Simulation summary

We ran DFT-r2SCAN on Mg substituting for Na in NaLi2CrO4 (I-42m) (1 in 4) and found that its unit-cell edge length a is 4.812 Å, its c lattice constant is 7.639 Å, its average distance from the impurity site to the 4 nearest atoms is 2.048 Å and its volume change per atom is -1.345 %.
We ran DFT-r2SCAN on a tetragonal AgSnBi(100) slab (I4mm, tetragonal) (film 6.7 angstroms in thickness) (remark: doubtful: it includes the strain energy of another functional's geometry) and found that its surface energy σ is 0.39 J/m2.
When a tetragonal RuCo₂Ni₂Al₅(110) slab (P4mm, tetragonal) (film 8.2 angstroms in thickness) is calculated with DFT-PBEsol (remark: doubtful: the cells may be in different spin or electronic states, so their differences needn't come from the stated change), the net magnetic moment μ is 0.01 Bohr magnetons per atom.
We ran PET-OMat-S+D3(BJ) (machine-learned potential) on a neutral vacant arsenic site in wurtzite AlAs (48-atom cell, As-rich growth conditions) and found that its ΔE_f is 3.75 eV.
We ran DFT-PBEsol on beta-FeB (Pnma, orthorhombic) and found that its net magnetic moment μ is 0.56 Bohr magnetons per atom. Measurements on it find a saturation moment per atom of 0.549 μB (powder, magnetometry).
When rhombohedral MgTiN₂ (R3̄m, rhombohedral) is calculated with DFT-HSE06, the mean atomic volume is 9.7 Å³/atom.
We ran SOGGA on Sb substituting for Pb (site 1 of 2) in KNaPb2Br6 (R3) (1 in 6) (remark: doubtful: the moment doesn't fit the electron count, so bands are partly filled on this k-mesh) and found that its total spin magnetic moment of the cell is 0.780 Bohr magnetons and its highest spin magnetic moment among all atomic sites is 0.193 Bohr magnetons.
We ran HISS on neutral interstitial silicon in orthorhombic Ca₅InSi₂ (Fmmm, orthorhombic) (32 atoms per supercell) and found that its density of states within about 0.4 eV of the Fermi energy is 0.392 states/eV per atom.
When Ge substituting for Cd in MgCdZn2O4 (I-4) (1 in 5) is calculated with DFT-r2SCAN (remark: doubtful), the substitution energy E_sub is 0.96 eV.
When Ni substituting for Ru in RuPd7 (Fm-3m) (1 in 4) is calculated with DFT-r2SCAN (remark: doubtful), the substitution energy E_sub is -0.63 eV.
When a tantalum dopant on an indium site in chalcopyrite CuInTe₂ (1 out of 8) is calculated with N12 (remark: doubtful: it includes the strain energy of another functional's geometry), the substitution energy E_sub is 2.57 eV.
We ran rev-vdW-DF2 on a neutral selenium antisite on the tellurium site (next to 3 Cd and 1 Pb) in orthorhombic PbCd₃SeTe₃ (Pmm2, orthorhombic) (32 atoms per supercell, pure elements as reference) (remark: doubtful: it includes the strain energy of another functional's geometry) and found that its ΔE_f is -0.43 eV.
We ran HISS on trigonal Ca₆S₂OCl₆ (P3̄1m, trigonal) and found that its calculated VBM–CBM gap is 5.73 eV.
We ran vdW-DF3-opt1 on a neutral vacant selenium site (site 1 of 4) in monoclinic Cd₃ZnSe₄ (Pm, monoclinic) (32 atoms per supercell, pure elements as reference) (remark: doubtful: it includes the strain energy of another functional's geometry) and found that its ΔE_f is 2.76 eV.
When a silver dopant on a tungsten site in monoclinic WP₂ (with 6.25% silver) is calculated with optB88-vdW, the density of states within about 0.4 eV of the Fermi energy is 0.356 states/eV per atom.
When a sheet of monoclinic AlBiSe (P2₁/m, monoclinic) (2 monolayers) is calculated with r2SCAN+D3(BJ), the ionization energy is 4.48 eV.